DFT results

formula  symmetry  functional  remark  result  experiment
Mg2Ga2Al  P4/mbm  PBEsol  -  average volume per atom 18.9 Å³/atom  -
rock salt YbS  Fm-3m  PBEsol, at 300 K with vibrations  -  mean atomic volume at room temperature from the PBEsol functional with lattice vibrations 20.69 Å³/atom  volume 22.87 Å³/atom (diffraction)
Hg2SO4  P2/c  r2SCAN+D4  -  average electron effective mass 0.41 m0  -
CaTi4N5  R-3m  r²SCAN  -  mass per unit volume 4.91 g/cm^3; E_compound − E_competing phases 12 meV/atom; cohesive energy per atom 6.28 eV per atom; total density of states (TDOS) at EF 0.32 per eV per atom  -
KBa2Cu3P3  P-6m2  r2SCAN+rVV10, from the optical spectrum  -  plasma frequency of the conduction electrons 2.94 eV  -
Lu2ScSe4  Cmmm  r2SCAN+rVV10, from the optical spectrum  -  plasma frequency of the conduction electrons 3.62 eV  -
Ni3In2Bi  P6/mmm  r²SCAN  -  total magnetic moment per atom 0.00 μB per atom  -
Na2ZnGeS4  Pc  a fit to the RPA's screening (on r2SCAN's bands)  -  screening parameter μ 1.18 Å⁻¹  -
Be3Al3C3N  R3m  r²SCAN  -  formation energy per atom -0.47 eV per atom  -
TlLaMo2O8  P4/nnc  r²SCAN  -  frequency of the highest optical mode at q = 0 neglecting LO–TO splitting 933 cm-1; frequency of the most intense Raman mode in the 120–400 cm⁻¹ range 309 cm-1; Raman efficiency of the most intense line between 120 and 400 cm⁻¹ 255.0 10⁻⁹ per cm and steradian; combined scattering efficiency of all Raman peaks from 120 to 400 cm⁻¹ (longitudinal optical phonons omitted) 749.0 10⁻⁹ per cm and steradian; integrated intensity of the strongest Raman peak between 120 and 400 cm⁻¹ relative to the whole spectrum 19 %  -
ZrNBr  R-3m  r2SCAN+D4  without LO-TO splitting  highest-frequency Γ mode without LO–TO splitting 624 cm-1  -
Sr3O(O2)2  Cm  r²SCAN  -  mass per unit volume 4.73 g/cm^3  -
Ac2PdPt  Amm2  r²SCAN  -  E_compound − E_competing phases 7 meV/atom; total density of states (TDOS) at EF 0.63 per eV per atom  -
Pb2SnF6  Cmcm  HSE06  -  theoretical minimum direct energy gap 4.63 eV; theoretical band gap including spin-orbit coupling 4.24 eV  -
RbTeSe  Cm  r2SCAN+rVV10  -  average volume per atom 39.2 Å³/atom  -
CsAlSe2  C2/c  HSE06  -  theoretical E_gap 3.89 eV  -
RbClO4  I41/amd  HSE06  -  theoretical minimum direct energy gap 7.65 eV  -
RbGeCl3  R3m  at 0 K, r2SCAN  -  largest component of the clamped Pockels tensor 24.45 pm/V; maximum clamped electro-optic figure of merit n³r 154.4 pm/V; highest ratio of constant-strain n³r to relative permittivity along the field 12.95 pm/V  -
Ho2VO4(PO4)  I-4m2  r²SCAN  -  formation energy per atom -3.32 eV per atom  -
KBaBi  P63/mmc  HSE06  -  theoretical E_gap 0.36 eV  -
LiTlO2  R-3m  r²SCAN  -  mass per unit volume 8.49 g/cm^3; E_compound − E_competing phases 38 meV/atom; cohesive energy per atom 3.57 eV per atom  -
ThHg3  P63/mmc  PBEsol  -  electrical resistivity anisotropy ratio (max/min) 1.07; lowest principal resistivity ρ_min at room temperature (phonon scattering only) 31.33 micro-ohm cm; electrical resistivity of a square nanowire 8 nm wide at room temperature 52.7 micro-ohm cm; electron mean free time in the Drude model at room temperature 9.5 fs; PBEsol plasma energy 4.02 eV; phonon-limited electrical resistivity at 77 K from the Ziman formula 7.42 micro-ohm cm  -
RbSnCl2F  Cmcm  r2SCAN+rVV10  -  frequency of the highest optical mode at q = 0 neglecting LO–TO splitting 265 cm-1  -
HgIF  Pmmn  r2SCAN+D4  without LO-TO splitting  highest-frequency Γ mode without LO–TO splitting 284 cm-1  -